[optB88-vdW] rhombohedral PPb in No. 160 (remark: without LO-TO splitting): highest-frequency Γ mode without LO–TO splitting = 243 cm⁻¹
[Stillinger-Weber (force field)] rhombohedral Cd3Se2Te3Zn2 in No. 160, -0.75% (0001) biaxial strain (remark: without LO-TO splitting): highest-frequency Γ mode without LO–TO splitting = 295 cm⁻¹
[PET-OMat-S (machine-learned potential)] rhombohedral CoGe4Pd in No. 166, -3% (0001) biaxial strain, out-of-plane dimension fixed (remark: doubtful: it relaxed to a cell whose proportions differ from the given one's by over 8%; without LO-TO splitting): highest-frequency Γ mode without LO–TO splitting = 266 cm⁻¹
[optPBE-vdW] infinite-layer CuO2Sr in No. 123, +0.8% (001) biaxial strain (remark: without LO-TO splitting): highest-frequency Γ mode without LO–TO splitting = 455 cm⁻¹; vs lab value: unstrained CuO2Sr (Cmcm): highest zone-centre phonon 580 cm⁻¹ (single crystal, polarized far-infrared reflectivity fit)
[r2SCAN] trigonal Bi2CeLi3 in No. 164, -1.5% (10-10) biaxial strain (remark: without LO-TO splitting): highest-frequency Γ mode without LO–TO splitting = 363 cm⁻¹
[r2SCAN] trigonal HfN3NbZr in No. 156, -0.75% (0001) biaxial strain (remark: without LO-TO splitting): highest-frequency Γ mode without LO–TO splitting = 541 cm⁻¹
[PBEsol] orthorhombic Cu2S2SiTe in No. 44 (remark: without LO-TO splitting): highest-frequency Γ mode without LO–TO splitting = 509 cm⁻¹
[SevenNet-0 (machine-learned potential)] tetragonal HfPd6Zn in No. 123, -0.75% (001) biaxial strain (remark: without LO-TO splitting): highest-frequency Γ mode without LO–TO splitting = 172 cm⁻¹
[PBEsol] rhombohedral AlAuF6 in No. 148 (remark: doubtful: the cells may be in different spin or electronic states, so their differences needn't come from the stated change; without LO-TO splitting): highest-frequency Γ mode without LO–TO splitting = 578 cm⁻¹
[SevenNet-0 (machine-learned potential)] tetragonal F4O2Rb2Se in No. 139 (remark: without LO-TO splitting): highest-frequency Γ mode without LO–TO splitting = 855 cm⁻¹
[r2SCAN] orthorhombic SeSiZr3 in No. 63 (remark: without LO-TO splitting): highest-frequency Γ mode without LO–TO splitting = 350 cm⁻¹
[PET-OMat-S (machine-learned potential)] tetragonal RhTi2V in No. 123 (remark: without LO-TO splitting): highest-frequency Γ mode without LO–TO splitting = 288 cm⁻¹
[GAM] cubic Pt3V in No. 221, ε_[001] = -3%, uniaxial (remark: without LO-TO splitting): highest-frequency Γ mode without LO–TO splitting = 216 cm⁻¹
[optB88-vdW] rhombohedral Ag2I6Te in No. 148 (remark: without LO-TO splitting): highest-frequency Γ mode without LO–TO splitting = 150 cm⁻¹
[HSE06] trigonal GeNi2Zn2 in No. 164 (remark: without LO-TO splitting): highest-frequency Γ mode without LO–TO splitting = 263 cm⁻¹
[LDA] trigonal AgCaPd2Zn2 in No. 164 (remark: without LO-TO splitting): highest-frequency Γ mode without LO–TO splitting = 221 cm⁻¹